DFT results

FOY in P4/nmm, #129 was studied in PET-OMat-S (machine-learned potential), where its average volume per atom equals 11.9 A^3/atom. In experiments on FOY (R-3m), the volume is 13.10 Å³/atom (diffraction). Within rev-vdW-DF2, HfNbS4 in C2/m, #12 is found to have an average volume per atom of 20.3 A^3/atom. MgOZr3 in Cmcm, #63 was studied in DFT-r2SCAN, where its average volume per atom equals 18.5 A^3/atom. Nb2PdTa8 in C2/m, #12 (-0.8% uniaxial deformation along [010]) was studied in DFT-PBEsol, where its average volume per atom equals 17.2 A^3/atom. Cu6GePd in P-6m2, #187 was studied in MS1, where its average volume per atom equals 12.1 A^3/atom. HfMo2TiO8 in P2/m was studied in MACE-MPA-0 (machine-learned potential), where its average volume per atom equals 12.1 A^3/atom. C24Cl16N2 in P2_1/c, #14 was studied in SevenNet-l3i5+D3(BJ) (machine-learned potential), where its average volume per atom equals 17.7 A^3/atom. AgAuIn2 in P3m1, #156 (pressurized to 4 GPa) was studied in DFT-PBEsol, where its average volume per atom equals 19.5 A^3/atom. Within DFT (LDA), Ti2NiSi2 in P4/mbm is found to have an average volume per atom of 13.3 A^3/atom. Within DFT-r2SCAN, C40 CrSi2 in P6222 (+1.5% biaxial strain in the (0001) plane) is found to have an average volume per atom of 11.9 A^3/atom. In experiments on unstrained CrSi2 (P6422), the volume is 12.02 Å³/atom (diffraction). Within SevenNet-0 (machine-learned potential), AgBa4O8Zr in Cmmm, #65 is found to have an average volume per atom of 17.4 A^3/atom. Within DFT-PBEsol, HfO4Ti in P-42_1m, #113 (-0.5% (001) biaxial strain) is found to have an average volume per atom of 11.3 A^3/atom. Within MACE-MPA-0 (machine-learned potential), SeTeV6 in R-3, #148 is found to have an average volume per atom of 13.9 A^3/atom. Within BEEF-vdW, AuBa2BrO2 in R-3m, #166 is found to have an average volume per atom of 28.3 A^3/atom. rock-salt OSr was studied in vdW-DF2, where its average volume per atom equals 18.3 A^3/atom. In the lab, it shows a volume of 17.18 Å³/atom (diffraction). Cd3Zn4S3Se4 in R3m was studied in MACE-MPA-0 (machine-learned potential), where its average volume per atom equals 20.0 A^3/atom.